Computed values

We ran HSE06 on Li<sub>2</sub>AlO<sub>2</sub>F (space group P-3m1) and found that its calculated band gap is 8.74 eV.

We ran r2SCAN on In5Sn3 (space group Cmcm) and found that its spin polarisation of the current, negative for the minority spin is 0.0 %, its lowest plasma frequency of any direction is 1.71 eV, its highest plasma frequency of any direction is 5.20 eV, its resistivity times mean free path is 22.7 10⁻¹⁶ Ω m², its resistivity times mean free path, along the best axis is 15.5 10⁻¹⁶ Ω m² and its resistivity times mean free path, along the worst axis is 94.9 10⁻¹⁶ Ω m².

We ran anisotropic Eliashberg theory in PBEsol on Ca<sub>4</sub>Cu<sub>3</sub>H<sub>12</sub> (space group Im-3m) and found that its superconducting temperature by anisotropic Eliashberg theory is 0.8 K.

We ran r2SCAN on LiPtH (space group P-6m2) and found that its density is 11.78 g/cm³, its cohesive energy is 3.56 eV/atom and its states at Fermi level is 0.217 per eV per atom.

When LaFe<sub>3</sub>O<sub>6</sub> (space group C2/m) is calculated with r2SCAN+U, the density is 5.00 g/cm³ and the energy above competing phases is 128 meV/atom.

When CuZn<sub>2</sub>AlS<sub>4</sub> (space group Pmn2<sub>1</sub>) is calculated with r2SCAN, the volume is 19.0 Å³ per atom.

When Na<sub>4</sub>AsH (space group Cmc2<sub>1</sub>) is calculated with r2SCAN, the calculated least direct gap is 1.82 eV.

When Ca2NbN3 (space group Cmc21) is calculated with r2SCAN+rVV10, the net moment is 0.00 μB per atom.

We ran r2SCAN+rVV10 on BiCuHgS3 (space group Pc) and found that its hole mass in the heaviest direction is 2.36 mₑ, its density-of-states mass of the holes is 2.04 mₑ, its holes' distance to the next band at their edge is 0.11 eV and its holes' least distance to the next band, among the states near their edge is 0.03 eV.

When BaCoP<sub>2</sub> (space group Cmcm) is calculated with r2SCAN, the net moment is 0.00 μB per atom.

When CsLuO<sub>2</sub> (space group C2/c) is calculated with r2SCAN, the volume is 25.5 Å³ per atom.

When K<sub>2</sub>Li<sub>2</sub>SiSe<sub>4</sub> (space group C222) is calculated with r2SCAN, the density is 3.19 g/cm³, the energy above competing phases is 25 meV/atom and the cohesive energy is 3.39 eV/atom.

When Ca3Rh4Ge4 (space group I-43m) is calculated with phonons alone in PBEsol, at 300 K, the mean free path of electrons at 300 K is 4.4 nm.

We ran r2SCAN on Na<sub>4</sub>Ti<sub>3</sub>OsO<sub>12</sub> (space group R3c) (without spin polarization) and found that its density is 4.64 g/cm³ and its cohesive energy is 5.37 eV/atom.

We ran r2SCAN+rVV10 on Sr2ZnN2 (space group I4/mmm) and found that its net moment is 0.00 μB per atom.

We ran r2SCAN+rVV10 with independent particles and HSE06's gap on CsSnBr<sub>2</sub>Cl (space group P4/mmm) and found that its electronic permittivity by independent particles is 6.10, its spread of the onset of absorption between polarisations is 0.36 eV and its absorption coefficient at 589 nm is 12.05 per μm.

When CaGa3 (space group I41/amd) is calculated with r2SCAN+rVV10, the energy of formation is -0.50 eV per atom.

We ran r2SCAN on CaTiOF<sub>4</sub> (space group C2/c) and found that its volume is 13.9 Å³ per atom.

We ran r2SCAN+rVV10 on LiLaS<sub>2</sub> (space group P3m1) and found that its lowest optical vibration at Γ is 138 cm⁻¹, its highest vibration at Γ, with the longitudinal shift is 467 cm⁻¹, its lowest polar vibration is 138 cm⁻¹ and its static birefringence is 1.31.

When Ba2InSbO6 (space group Fm-3m) is calculated with r2SCAN, the density-of-states mass of the electrons is 0.21 mₑ, the electron mass in the lightest direction is 0.22 mₑ, the electron mass in the heaviest direction is 0.22 mₑ, the electrons' distance to the next band at their edge is 3.86 eV, the density-of-states mass of the holes is 6.74 mₑ and the hole mass in the lightest direction is 2.07 mₑ.

When Na<sub>3</sub>CdTcO<sub>6</sub> (space group C2) is calculated with r2SCAN, the calculated Kane energy of the transition across the least direct gap is 0.20 eV.

When ScTiMo<sub>2</sub>C<sub>4</sub> (space group R-3m) is calculated with r2SCAN, the energy of formation is -0.48 eV per atom.

When RhIrO<sub>4</sub> (space group P2<sub>1</sub>/c) is calculated with r2SCAN, from the optical spectrum, the plasma energy of the free electrons is 3.21 eV.

We ran PBEsol on CaPt<sub>2</sub>Al<sub>2</sub> (space group I4/mmm) and found that its volume is 18.5 Å³ per atom.

We ran r2SCAN on DyCrB4 (space group Pbam) (remark: 4f moments left out) and found that its largest atomic moment is 1.64 μB, its magnetisation is 0.00 T, its size of the spin polarisation at Fermi level is 0.0 % and its lead of parallel spins over the best other order is -220 meV per magnetic atom.

We ran an independent-particle absorption spectrum (r2SCAN, shifted to HSE06's gap) on cubic K2SnBr6 (space group Fm-3m) and found that its photon energy at which absorption reaches 1 per μm is 2.84 eV, its electronic permittivity by independent particles is 3.41, its spread of the onset of absorption between polarisations is 0.00 eV and its calculated height of the onset of absorption above the band gap is 0.57 eV.

We ran r2SCAN on RbZr<sub>3</sub>C<sub>2</sub>O<sub>2</sub> (space group P3m1) and found that its density is 6.05 g/cm³, its energy above competing phases is 36 meV/atom, its cohesive energy is 6.72 eV/atom and its states at Fermi level is 0.12 per eV per atom.

When KPbBi<sub>2</sub> (space group P4/mmm) is calculated with r2SCAN+rVV10, the net moment is 0.00 μB per atom.

We ran PBE on ScFe<sub>4</sub>Be<sub>8</sub> (space group I4/mmm) and found that its net moment is 0.23 μB per atom.

Measurements on Ga (Cmcm) find a volume of 18.63 Å³/atom (220 K, diffraction). When elemental gallium (space group R-3m) is calculated with r2SCAN, the volume is 18.5 Å³ per atom.

We ran r2SCAN on YRuGeSb (space group Immm) and found that its energy of formation is -0.62 eV per atom.

We ran r2SCAN+D4 on PtAuSbTe<sub>3</sub> (space group P3m1) and found that its energy of formation is -0.23 eV per atom.